hafnium palladium phosphide (HfPd<sub>2</sub>P<sub>2</sub>) in P-3m1 by HSE06 (remark: without LO-TO splitting) → highest optical phonon frequency at Γ 321 cm-1
indium gallium phosphide (InGaP<sub>2</sub>) in P3m1, P = 1.5 GPa by SevenNet-0+D3(BJ) (machine-learned potential) → V/N 22 A^3/atom
sodium beryllium sulfide (Na<sub>2</sub>BeS<sub>2</sub>) in Ibam by PBEsol → orientationally averaged effective hole mass (harmonic average) 2.147 m₀, Voigt–Reuss–Hill shear modulus 21.07 GPa, Young's modulus (Voigt–Reuss–Hill average) 53.76 GPa, ν (Hill average) 0.276, longitudinal acoustic velocity (polycrystalline average) 5.590 km/s, transverse acoustic velocity v<sub>T</sub> in polycrystalline form 3.110 km/s
ZnGa2O4 in Imma by r²SCAN (remark: doubtful) → orientationally averaged effective hole mass (harmonic average) 1.741 m₀
Ba-Sr-Au compound BaSrAu<sub>4</sub> in Immm by r²SCAN → heat of formation -0.8 eV atom⁻¹
zirconium titanium silicide (ZrTi<sub>2</sub>Si<sub>2</sub>) in P4/mbm by HSE06 → N(E) within ~0.2 eV of E<sub>F</sub> 0.592 states/eV per atom, Voigt–Reuss–Hill shear modulus 103.3 GPa, Young's modulus (Voigt–Reuss–Hill average) 251.6 GPa, elastic stiffness coefficient c<sub>11</sub> 339.0 GPa, elastic stiffness coefficient c<sub>12</sub> 58.96 GPa, elastic stiffness coefficient c<sub>13</sub> 90.67 GPa
potassium tin hydride (K<sub>2</sub>SnH<sub>6</sub>) in P-3m1 by r²SCAN (remark: without LO-TO splitting) → highest optical phonon frequency at Γ 1604 cm-1
V-Pd compound V<sub>2</sub>Pd in Fmmm by r2SCAN+SOC → heat of formation -0.2 eV atom⁻¹
CrB-type YSi in Cmcm, -1.6% [100] uniaxial strain by r²SCAN → V/N 22 A^3/atom
cadmium mercury telluride (CdHgTe<sub>2</sub>) in P3m1 by PBEsol → V/N 34 A^3/atom
rutile HfO2 in P42/mnm, +2% biaxial strain in the (001) plane by TM → V/N 13 A^3/atom; vs experimental value: unstrained HfO2 (P21/c): volume = 11.53 Å³/atom (diffraction)
MgCdO2 in R3m, +2.4% biaxial strain in the (0001) plane by PBEsol → V/N 14 A^3/atom